compound  space group  system  theory  calculated band gap [eV]  measured
CsKAgSb  P21/m  (001)-plane biaxial strain: -3.6%  HSE  1.51  -
Zr2CN  Pmma  -  HSE  0.00  -
BeZn4SSe4  R3m  -  DFT-LDA  1.47  -
Cd4SSeTe2  Amm2  -  DFT-LDA  0.34  -
PdGe2  Pnnm  -  HISS  0.00  -
Na2Mg2SbAs  P4/nmm  (2+2) SL  CAM-B3LYP  4.16  -
Sb2S2Se  R-3m  under 1 GPa  HSE06+D3  0.86  Sb2S2Se (alloy, Pnma): band gap = 1.42 eV (film, optical transmission)
ZrTiPtS6  P3m1  -  GW (G0W0@HSE06)  1.12  -